Computed values

crystal	symmetry	system	theory	remark	result	lab value
FeAg2Cu3Sn6	P3m1	-	DFT (r2SCAN)	-	heat of formation 0.09 eV per atom	-
Pt2NiZn	I4/mmm	no spin	DFT (LDA)	-	calculated band-gap energy 0.00 eV	-
PbCd2SnS4	Pmmm	-	DFT (PBEsol)	-	N(E) within ~0.2 eV of E_F 0.168 states/eV per atom	-
Au1 Ga1 Se2	P4_2/m, no. 84	-	rSCAN	-	calculated band-gap energy 2.47 eV	-
Pb1 S1 Se3 W1	Pm, no. 6	-	MS-B86bl	-	N(E) within ~0.2 eV of E_F 0.241 states/eV per atom	-
spinel GeFe2O4	-	-2% (111) biaxial strain	DFT (r2SCAN)	-	N(E) within ~0.4 eV of E_F 0.318 states/eV per atom; spin polarization ratio near the Fermi energy -98.75 %; highest spin moment of any atom 3.678 Bohr magnetons; strain energy 0.611 meV/atom; average in-plane stress (σ_xx + σ_yy)/2 (tensile > 0) -2.448 GPa	GeFe2O4 (Fd-3m): ordered moment = 4.05 μB (for Fe, the largest amplitude of a modulated moment, at 1.8 K, by neutron diffraction, on a powder)
Mg1 Ni1 O6 Sn2	R3, no. 146	non-spin-polarized	DFT (PBEsol)	-	mean atomic volume 11.2 Å^3/atom	-
C6 Ge1 Pb6 Sn1	R3m, no. 160	-	SevenNet-0 (machine-learned potential)	-	frequency of the lowest Γ-point optical mode (negative values denote imaginary frequencies) 12.89 1/cm	-
Al1 Fe2 Ga1 Mn4	Pmmm, no. 47	-	DFT (r2SCAN)	doubtful: the average over energy may be far from the value at the Fermi level itself, and can even change the other way	N(E) within ~0.2 eV of E_F 0.565 states/eV per atom	-
VNi2Te6	C2/m	-	r2SCAN+rVV10	-	heat of formation -0.28 eV per atom	-
Ru3 V2 Y1	P4/mmm, no. 123	-	DFT (PBEsol)	-	N(E) within ~0.2 eV of E_F 0.916 states/eV per atom	-
ScTiPbN	P-3m1	-	DFT (PBEsol)	-	mean atomic volume 15.9 Å^3/atom	-
tetragonal potassium niobate	-	-	DFT (PBEsol)	doubtful	hole effective mass m_h* harmonically averaged over directions 1.467 m₀	-
Ga1 Mn2 N1 Ru1	P4/mmm, no. 123	-	hybrid DFT (HSE06)	-	magnetization M 1.39 μB per atom	-
Ag1 Au3 In3 Sb2	I-4m2, no. 119	-3% (110) biaxial strain	DFT (r2SCAN)	doubtful	strain energy 8.564 meV/atom	-
SnHg3Se4	I-42m	+2% uniaxial strain along [100]	MACE-MPA-0 (machine-learned potential)	-	strain energy 0.348 meV/atom; applied uniaxial stress (σ > 0 for tension) 0.231 GPa	-